Computed values

Q: What does r2SCANh, of the electrons alone, at long wavelengths give for CdK2Se2SiTe2 in No. 42?
A: The n_max − n_min is 0.433 and the index of refraction (n) is 2.269.

Q: What does r²SCAN give for B3CCa in No. 127?
A: The magnetic moment is 0.00 μB per atom.

Q: What does Boltzmann equation in PET-MAD, on a structure that the potential relaxed and DFT didn't give for Ni2ScSnTeY in No. 115 (temperature: 300)?
A: The coherence fraction κ_C/κ_L at 300 K (MLIP, BTE) is 6.69 %, the proportion of heat-carrying phonon scattering due to 4-phonon interactions at 300 K (Peierls-Boltzmann equation, machine-learning force field) is 14.7 %, the phonon MFP at 50% of cumulative κ_L at 300 K from the Boltzmann transport equation with an MLIP is 10.5 nm, the κ_lat (a axis, 300 K, MLIP-BTE) is 2.63 W/(m·K), the lattice thermal conductivity κ_b at 300 K from BTE calculations with an ML potential is 2.63 W/(m·K) and the κ_L along c at 300 K (MLIP-BTE) is 2.09 W/(m·K).

Task: estimate the DD-RSH-CAM with spin-orbit coupling result for Cd2I2Te in No. 166.
Answer: computed E_g^dir − E_g (DD-RSH-CAM) 0.68 eV

Q: What does r2SCAN, Reuss's bound at 300 K give for terbium dodecaboride in No. 225?
A: The B_R (300 K, r2SCAN) is 216.0 GPa.

Q: What does Boltzmann equation in PET-MAD, on a structure that the potential relaxed and DFT didn't, with As's mass set to 28.1 give for HfIrAs in F-43m (temperature: 300, mass of: As, mass: 28.1)?
A: The κ_C/(κ_P + κ_C) at T = 300 K (MLIP-based phonon BTE, mass substitution on one element) is 0.38 %, the relative contribution of four-phonon processes to the scattering of heat-carrying modes at 300 K, from the Boltzmann transport equation with a machine-learned potential and one element's atomic mass modified is 5.0 %, the phonon MFP at 50% κ_L accumulation at 300 K from the MLIP-based BTE with the atomic mass of one element modified is 85.0 nm, the κ_L along a at 300 K (MLIP + BTE, one element's mass changed) is 18.70 W/(m·K), the b-axis lattice thermal conductivity κ_lat at 300 K with mass substitution on one element (machine-learned interatomic potential, phonon BTE) is 18.70 W/(m·K) and the lattice thermal conductivity along the c axis at 300 K (BTE, machine-learning potential) with the atomic mass of one element changed is 18.70 W/(m·K).

Task: estimate the r2SCAN+U result for double perovskite Ba2MoNiO6.
Answer: atomic volume 13.1 A^3/atom
When it is measured, the volume is 13.03 Å³/atom (diffraction).

Task: estimate the r²SCAN result for As12CaGa4K3Mn12Na3Te4 in No. 164.
Answer: magnetic moment 0.00 μB per atom

Q: What does r2SCAN+rVV10 give for AsIrS in No. 61?
A: The atomic volume is 16.5 A^3/atom.

Task: estimate the r2SCAN+rVV10 result for Cu2TaTe4Tl in No. 5.
Answer: magnetic moment 0.00 μB per atom

Q: What does G₀W₀@r2SCAN give for Chevrel-phase Mo6S8Th (gap: G0W0, wavelength: 589, thickness: 100)?
A: The computed target G0W0 bandgap for the scissors-shifted spectrum is 1.12 eV.

Q: What does Boltzmann equation in PET-MAD, on a structure that the potential relaxed and DFT didn't give for Al2GeN4Zn in No. 121 (temperature: 300)?
A: The average lattice thermal conductivity at 300 K from the Boltzmann transport equation with a machine-learned potential is 81.23 W/(m·K), the κ_L along the highest-κ_L direction (BTE, MLIP, 300 K) is 85.35 W/(m·K), the lattice contribution to the thermal conductivity at 300 K, minimized over direction (Boltzmann equation, ML interatomic potential) is 72.99 W/(m·K), the MLIP-based Boltzmann-transport lattice thermal conductivity anisotropy (highest/lowest direction) at 300 K is 1.17, the Tr(κ_L)/3 of the isotope-pure crystal at 300 K from the phonon Boltzmann equation with an ML interatomic potential is 89.46 W/(m·K) and the phonon ⟨Γ/ω⟩ at 300 K (MLIP, BTE) is 0.41 %.

Task: estimate the optB86b-vdW result for InSb2Te4 in R-3m.
Answer: atomic volume 31.7 A^3/atom

Task: estimate the r2SCAN+rVV10 result for ReS4TcTl2 in No. 1.
Answer: ΔE_f -0.60 eV/atom

Q: What does r2SCAN+rVV10 give for SnGeTe2 in P63mc?
A: The LTC in the direction of easiest heat flow at 300 K from the phonon Boltzmann equation at the r2SCAN level is 4.41 W/(m·K).

Q: What does r2SCAN+rVV10, for the best-conducting or the mean polarisation give for Ca2LaTe8Y5 in No. 12 (remark: above a zero of ε1 at 1.96 eV that is too damped to count)?
A: The energy of the lowest-lying plasmon mode for the most conducting or the mean polarization is 15.46 eV.

Q: What does r²SCAN give for FeSc3 in No. 63?
A: The shear elastic modulus is 35 GPa and the modulus of elasticity is 89 GPa.

Task: estimate the Boltzmann transport at a constant relaxation time (r2SCAN's bands fitted to HSE06's, with spin-orbit coupling) result for antimony telluride in No. 62 (temperature: 600, bands: hse06).
Answer: intrinsic (undoped) thermoelectric power at 600 K -80 uV/K

Q: What does r²SCAN give for the (31-1) surface of PaTa2B3O12 in P-1?
A: The specific surface energy is 0.74 J/m2.

Q: What does r²SCAN give for hexagonal lithium peroxide?
A: The crystal density is 2.39 g/cm³, the E_hull (compound itself excluded from the hull) is -38 meV/atom and the atomisation energy per atom is 3.72 eV/atom.
Experimentally, it has a density of 2.3 g/cm³.

Q: What does r2SCAN+rVV10, without spin-orbit coupling, averaged at 300 K, over all directions give for CdGe2I6 in No. 148?
A: The average effective mass of holes is 1.52 m₀.

Q: What does r2SCAN+rVV10 give for P6PdPt2 in No. 14?
A: The ΔE_f is -0.68 eV/atom.

Q: What does r²SCAN give for ordered Cd0.5Zn0.5S2 in No. 14?
A: The ΔE_f is -0.49 eV/atom.

Task: estimate the r2SCAN+U result for AlMoO3 in No. 161 (temperature: 300).
Answer: Γ_4ph/Γ_total of heat-carrying phonons at 300 K (r2SCAN+U, BTE) 4.6 % and Λ_50 (r2SCAN+U phonon BTE, 300 K) 62.8 nm